Band gap, by material and method

skutterudite UPt4Ge12. Calculations give 0.00 eV with r2SCAN. Measurements give 0 eV (filled skutterudite, a metal, no gap).

Zr4Rh2O (Fd-3m). Calculations give 0.00 eV with r2SCAN. In the lab it is 0 eV (metallic, no gap).

UPt3 (P63/mmc). Calculations give 0.00 eV with r2SCAN, 0.00 eV with optB86b-vdW+SOC, 0.00 eV with LDA, 0.00 eV with PBEsol, 0.00 eV with HSE06, 0.00 eV with PBE, 0.00 eV with HISS and 0.00 eV with rVV10. In the lab it is 0 eV (a metal, no gap).

C14 ZrOs2. Calculations give 0.00 eV with LDA (VWN), 0.00 eV with PBEsol, 0.00 eV with LDA, 0.00 eV with PBE, 0.00 eV with vdW-DF2, 0.00 eV with r2SCAN, 0.00 eV with r2SCAN+rVV10 and 0.00 eV with HSE06. Experiment gives 0 eV (C14, a metal, no gap).